First-principles data

PET-OMAD-S (machine-learned potential) predicts that tetragonal diplatinum silicide (I4/mmm) has a formation energy of -0.5 eV per atom. When it is measured, the formation enthalpy is -190 kJ/mol (298.15 K, calorimetry).

r²SCAN gives orthorhombic SrCaHf2O6 (Pmc21) a theoretical smallest direct gap of 4.906 eV.

HSE predicts that PtPd2 (P-3m1) has a density of states within about 0.4 eV of the Fermi level of 1.245 states/eV per atom.

HSE predicts that face-centered cubic iridium (-0.75% uniaxial strain along [111]) has a density of states within about 0.2 eV of the Fermi level of 0.712 states/eV per atom and a mean Fermi velocity of 9.627 10⁵ m/s.

HSE predicts that orthorhombic TaSi (Pnma) (-1% uniaxial strain along [001]) has a lowest optical phonon at the zone centre (negative if imaginary) of 104.3 cm⁻¹.

HISS+SOC gives rhombohedral Sr3Sb2O8 (R-3m) a theoretical smallest direct gap of 5.692 eV.

HSE gives B5N4Sb (I-4m2) a density of states within about 0.2 eV of the Fermi level of 0.064 states/eV per atom.

GGA-PBEsol gives TiMoGeC3 (P3m1) (-0.8% biaxial strain in the (0001) plane) a volume of 12 Å³ per atom.

r²SCAN gives wurtzite beryllium oxide (P63mc) a lowest optical phonon at the zone centre (negative if imaginary) of 340.1 cm⁻¹, a mean electronic relative permittivity of 2.948, a long-wavelength refractive index (mean over directions) of 1.717 and a birefringence (extraordinary less ordinary index) of 0.016. Experimentally, it has an electronic permittivity of 3 (alpha, 300 K, approximate), a refractive index of 1.719 (hexagonal, 293 K) and a size of the birefringence of 0.015 (bromellite, at 589 nm).

GGA-PBEsol gives orthorhombic SnZn4Se5 (Imm2) (-0.5% biaxial strain in the (001) plane) a volume of 25 Å³ per atom.

r²SCAN gives rhombohedral K2TlAsI6 (R3) (remark: without LO-TO splitting) a highest zone-center phonon of 130 cm⁻¹.

HSE gives tetragonal HfRh2Ga (I4/mmm) a volume of 15 Å³ per atom.

GGA-PBEsol gives Ge5SSe3Te (R3m) (+0.5% biaxial strain in the (0001) plane) a theoretical band gap of 0.3 eV.

HSE predicts that Nb2Rh4ZnHg (Cmmm) has a theoretical band gap of 0.0 eV.

SevenNet-l3i5 (machine-learned potential) predicts that In2Al2GaP4As (Imm2) has a volume of 23 Å³ per atom.

HSE gives orthorhombic Ca4MgTe2S3 (Imm2) a mean distance from Te to its 6 nearest neighbours of 3.039 Å.

GGA-PBEsol gives hexagonal indium suboxide (P63mc) (remark: without LO-TO splitting) a highest zone-center phonon of 230 cm⁻¹.

HSE gives tetragonal barium trisulfide (P-421m) a theoretical smallest direct gap of 2.444 eV. In the lab, BaS3 (P-421m) shows an optical gap of 2.6 eV (give or take 0.1, at room temperature, from a Tauc plot of transmittance, on a polycrystalline film).

HSE06+D3 predicts that tetragonal VNbO5 (P4/nmm) has a theoretical smallest direct gap of 2.990 eV.

r²SCAN gives YAu4CuGa2 (P4/mmm) a density of states within about 0.2 eV of the Fermi level of 0.357 states/eV per atom.

GGA-PBEsol gives tetragonal Zr2Ir (I4/mcm) a lowest optical phonon at the zone centre (negative if imaginary) of 73.31 cm⁻¹.

DFT-LDA gives Ca2PtPd (Fm-3m) (remark: doubtful) a mean Fermi velocity of 5.338 10⁵ m/s.

r²SCAN predicts that monoclinic In3AlN3Sb (Cm) has a density of 6.280 g/cm³, a mean distance to the nearest neighbour of 2.105 Å, a lattice constant a of 7.640 Å, a lattice constant b of 7.441 Å, a lattice constant c of 6.117 Å and a β of the conventional cell of 125.5 °.

SOGGA gives Mn2FeCoAl8 (I4/mmm) a formation energy of -0.3 eV per atom.